First-principles data

Crystal; Symmetry; Case; Functional; Remark; Result; observed
zinc-blende AlP; #216; Hg on the Al site (Hg(Al)), 1 out of 27; DFT (LDA); doubtful; "net spin magnetisation per cell 0.003 Bohr magnetons; maximum site-projected spin moment 0.000 Bohr magnetons"; -
In₂Al₅Ga₃Sb₁₀; #6; -; DFT (LDA); -; volume per atom 29.2 A^3/atom; -
Pb₃ZrTi₂O₉; #99; Ga on the Pb site (Ga(Pb)) (site 2 of 3), 1 out of 6; DFT-PBEsol; -; "theoretical width of the largest electronic gap close to E_F 0.223 eV; theoretical E_gap (HOMO-LUMO) 0.000 eV"; -
α-Ga₂O₃(0001) slab; #167; 4.5 Å thick; rSCAN; doubtful: it includes the strain energy of another functional's geometry; surface energy 1.57 J/m²; -
3C-SiC; F-43m; (110) surface, 7.7 Å film, hydrogen-capped; DFT-PBE; -; ionization energy 5.11 eV; -
Mo2Fe; Fmmm; (001) surface, 6.4 Å film; DFT-PBE; doubtful; net spin moment 0.76 Bohr magnetons per atom; -
B1 InN; -; C on the N site (C(N)), 1 out of 16; DFT (r2SCAN); -; "lattice constant a 4.672 angstrom; ⟨d_NN⟩ (dopant site, 6-fold coordination) 2.332 angstrom; volume change per atom 0.636 %"; -
Si₄CGe₃(010) slab; #8; 3.7 Å thick; r²SCAN+D3(BJ)-ATM; doubtful: it includes the strain energy of another functional's geometry; surface energy 0.95 J/m²; -
Janus PtSSe; -; 2D sheet, layer count 5; PBE+D3(BJ); -; energy of cleavage 0.76 J/m²; -
ThCr2Si2-type LaPd₂As₂; -; neutral antisite Pd on the La sublattice (Pd(La)), periodic cell with 25 atoms; DFT-PBE; -; electronic density of states near the Fermi level (within about 0.4 eV) 0.442 states/eV per atom; -
α-GeSe; -; 2D sheet, 1-layer slab; PBE0@PBE; -; ionization energy 5.06 eV; GeSe (orthorhombic (GeS-type, Pnma)): ionisation energy = 5.47 eV (photoemission)
AuInGa; #216; Pb on the In site (Pb(In)), 1 out of 8; DFT-PBE; doubtful: it includes the strain energy of another functional's geometry; substitution energy E_sub 0.47 eV; -